Computed values

## SrRuSi$_2$ (space group P2$_1$/m, #11)
DFT (r2SCAN) results
real part of the relative permittivity at 633 nm: 5.6
imaginary dielectric function ε$_2$(633 nm): 13

## Cu$_2$HfSeS$_2$ (space group C2/m, #12)
DFT (r2SCAN) results
slope of E$_g$ versus pressure: -58.7 meV/GPa
theoretical derivative of the band gap with respect to ln V: 2.69 eV
theoretical volume deformation potential of the minimum direct band gap: 0.54 eV
K: 45.9 GPa

## Ti$_4$NiN$_2$ (space group Cmcm, #63)
DFT (r2SCAN) results
L* value: 75
a*: 3
b* value: 2
CIELAB chroma C*: 3

## Ni$_2$TiSn (space group P6$_3$/mmc, #194)
DFT (r2SCAN) results
volume: 14.5 Å^3/atom
experiment: Ni2TiSn (Fm-3m): volume = 14.11 Å³/atom (diffraction)

## La$_8$Ir$_3$PdTe$_4$ (space group R-3m, #166)
r2SCAN+rVV10 results
L* value: 66
a*: 0.00
b* value: -9
CIELAB chroma C*: 9

## CaAgNiF$_6$ (space group C2/c, #15)
r2SCAN+U results
compression modulus: 67 GPa

## Mg$_{14}$AlSi (space group Amm2, #38)
DFT (r2SCAN) results
partial DOS of Al 3p states at E$_F$ per eV and Al atom: 0.33
partial DOS of Si 3p states at E$_F$ per eV and Si atom: 0.49

## Mg3HfPt12 (space group P4/mmm)
DFT (r2SCAN) results
elastic tensor component C$_{11}$: 307 GPa
elastic tensor component C$_{12}$: 171 GPa
elastic tensor component C$_{13}$: 171 GPa
elastic tensor component C$_{33}$: 300 GPa
elastic tensor component C$_{44}$: 117 GPa
elastic tensor component C$_{66}$: 119 GPa